DFT results

* RhHg2 (P4/mmm, No. 123): r2SCAN+rVV10 volume 20.9 Å³ per atom [observed: volume 20.70 Å³/atom (diffraction)]
* CoIr14Ga16 (Fm-3m), (110) surface, no spin: r2SCAN meta-GGA surface energy 1.30 J/m²
* AlSi2B4O5N4(OH) (P-1): G0W0 with the Bethe-Salpeter equation (from r2SCAN) (remark: estimated for the indirect exciton, with the direct one at 5.79 eV) computed optical gap by G0W0 and the Bethe-Salpeter equation 5.03 eV
* Cs2InAlO4 (I-4): r2SCAN meta-GGA volume 19.0 Å³ per atom
* K3NaIr8Zn4Ge8 (P4mm, No. 99): r2SCAN meta-GGA net moment 0.00 μB per atom
* Pb4SF6 (R-3m, No. 166): r2SCAN+rVV10 density 7.85 g/cm³, energy above competing phases 27 meV/atom, cohesive energy 4.11 eV/atom
* NaLi6CaCo10Al12 (P4mm, No. 99): r2SCAN meta-GGA net moment 0.00 μB per atom
* Pt4Pb (P4/m, No. 83): DFT (PBEsol) bulk modulus 215 GPa
* Zr3ZnC (Cmcm, No. 63): r2SCAN meta-GGA net moment 0.00 μB per atom
* CuMg3AlTe5 (C222), (111) surface: r2SCAN+rVV10 (remark: may be polar) surface energy 0.54 J/m²
* Sc2Te3 (R-3c, No. 167): r2SCAN+rVV10 bulk modulus 54 GPa
* Ni2Cu2Zn3Ge (P4/mmm, No. 123): r2SCAN+rVV10 density 8.85 g/cm³, cohesive energy 3.55 eV/atom, states at Fermi level 0.341 per eV per atom
* Ag2PbAl2Sn3S8 (P2_1/c, No. 14): HSE06 hybrid DFT computed band gap 1.84 eV
* Cs3GaNb4W4O24 (P1, No. 1): r2SCAN+U density 5.71 g/cm³, energy above competing phases 37 meV/atom
* Ca3InTe4 (P4/nmm, No. 129): r2SCAN meta-GGA shear modulus 24 GPa, Young's modulus 61 GPa
* Mn2Sc2O7 (Fd-3m): r2SCAN meta-GGA net moment 0.55 μB per atom
* Fe7Co4Ga (P4/mmm, No. 123): r2SCAN meta-GGA energy of formation -0.14 eV per atom
* Th5Sn3 (P63/mcm): r2SCAN meta-GGA volume 31.3 Å³ per atom [observed: volume 30.53 Å³/atom (diffraction)]
* ZnInS2 (P-3m1, No. 164): r2SCAN+rVV10 density 4.69 g/cm³, energy above competing phases 86 meV/atom, cohesive energy 3.37 eV/atom
* (0001) Ta2Fe3Ge2 surface (R3m, No. 160), no spin: r2SCAN meta-GGA (remark: may be polar) surface energy 2.14 J/m²
* Zr2CO (Fd-3m), face: (1 1 1): r2SCAN meta-GGA surface energy of the lowest termination of (111) 1.56 J/m², work function of the lowest termination of (111) 4.52 eV
* GaAl2P3 (Cmc2_1, No. 36): r2SCAN meta-GGA bulk modulus 89 GPa
* Mg17Sb4Te11 (Imm2), (100) surface: r2SCAN+rVV10 surface energy 0.48 J/m²
* GeSiS3 (Pc): G0W0@r2SCAN computed band gap by G0W0 2.95 eV
* Mg8Cd16Zn7PdO32 (C2/m, No. 12): r2SCANh net moment 0.00 μB per atom
* Ni2AlSi (Fm-3m, No. 225): r2SCAN meta-GGA bulk modulus 203 GPa
* SrHf2ZrN4 (P2/m), (001) surface: r2SCAN meta-GGA work function 3.27 eV
* VCr2 (I4/mmm, No. 139): r2SCAN meta-GGA largest atomic moment 1.97 μB, magnetisation 0.00 T, size of the spin polarisation at Fermi level 0.00 %, lead of parallel spins over the best other order -51 meV per magnetic atom
* LiBiS2 (Cmme): DD-RSH-CAM with spin-orbit coupling computed excess of the least direct gap over the band gap by DD-RSH-CAM 0.06 eV
* SmPd2Pb (P63/mmc), (10-16) surface: r2SCAN meta-GGA work function 3.37 eV
* Zr2SiN4 (Fd-3m, No. 227): r2SCANh energy of formation -1.33 eV per atom
* Sc5Sb4Te (Immm): r2SCAN+rVV10 net moment 0.00 μB per atom